Within HSE, the (001) surface of Sr [Fm-3m] (9.0 Å film) is found to have a work function of 2.65 eV. Experimentally, Sr (Fm-3m) has a work function of 2.59 eV (experimental value quoted from Michaelson's 1977 compilation).
A sheet of BeSiCTe [R3m] (2 layers) was studied in r2SCAN+D3(BJ) (remark: doubtful), where its work function equals 4.97 eV.